DFT results

Calculations on Ag2In2TeSe3 [C2] with r2SCAN+rVV10 yield a V/N of 29 Å³ per atom.
Calculations on La2PbSi2 [Cmmm] with r²SCAN yield a V/N of 26 Å³ per atom.
Calculations on LiNbO3-type nickel titanate with r2SCAN+U yield a V/N of 10 Å³ per atom. In the lab, NiTiO3 (R-3) shows a volume of 10.08 Å³/atom (diffraction).
Calculations on InGeSe [R-3m] with vdW-DF3-opt2 yield a V/N of 28 Å³ per atom.
With revTPSS, we obtain for CoRu3 [P63/mmc] a V/N of 13 Å³ per atom.
Calculations on magnesium zirconate [R3c] with r2SCANh yield a V/N of 11 Å³ per atom.
With r²SCAN, we obtain for SrZn4O5 [P3m1] a V/N of 13 Å³ per atom.
Calculations on Ag2CuTaTe4 [P-42m] with r2SCAN+rVV10 yield a V/N of 30 Å³ per atom.